r2SCAN meta-GGA run on YNbSe4 (space group I41/a, No. 88), pressure: 4 GPa finished: atomic volume = 25 Å^3/atom
DFT (PBEsol) run on Ni8AgAu3 (space group P-6m2, No. 187) finished: atomic volume = 13 Å^3/atom
MEAM (force field) run on Ni2Mn (space group P-3m1, No. 164) (remark: not the ground state; doubtful) finished: atomic volume = 12 Å^3/atom
HSE06 hybrid DFT run on TiTaIrCo5 (space group Pmm2, No. 25) finished: atomic volume = 12 Å^3/atom
r2SCAN+D3(BJ) run on C4H5BrN2O (space group P-1, No. 2), pressure: 2 GPa finished: atomic volume = 10 Å^3/atom; vs lab value: C4H5BrN2O (P-1) at ambient pressure: volume 11.53 Å³/atom (293 K, diffraction)
HSE06 hybrid DFT run on Ta3Mo5 (space group Imm2, No. 44), pressure: 4 GPa finished: atomic volume = 16 Å^3/atom
DFT-LDA run on WMoTe4 (space group Amm2) finished: atomic volume = 25 Å^3/atom
DFT (PBEsol) run on LaPdSn4 (space group Cmcm) finished: atomic volume = 25 Å^3/atom
SevenNet-0 (machine-learned potential) run on Ba2CaRuSe6 (space group I4/m) finished: atomic volume = 28 Å^3/atom
DFT (PBEsol) run on Mg4Nb2S9 (space group P63/m) finished: atomic volume = 20 Å^3/atom
rVV10 run on C4H12Si (space group Pnma) finished: atomic volume = 9 Å^3/atom
DFT (PBEsol) run on CsPrCdSe3 (space group Cmcm, No. 63), under biaxial strain of -1% in the (001) plane finished: atomic volume = 31 Å^3/atom; vs lab value: unstrained CsPrCdSe3 (Cmcm): volume 32.43 Å³/atom (153 K, diffraction)
r2SCAN+D3(BJ)-ATM run on C22H18N4O6S2 (space group P21/c) finished: atomic volume = 10 Å^3/atom; vs lab value: volume 9.99 Å³/atom (123 K, diffraction)
EAM (force field) run on TiCu4 (space group I4/m, No. 87), under biaxial strain of +4.5% in the (001) plane finished: atomic volume = 13 Å^3/atom
r2SCAN meta-GGA run on TaAg8 (space group I4/mmm), at 4 GPa finished: atomic volume = 17 Å^3/atom
PET-OMat-S (machine-learned potential) run on BeHgCuS3 (space group Imm2, No. 44) finished: atomic volume = 19 Å^3/atom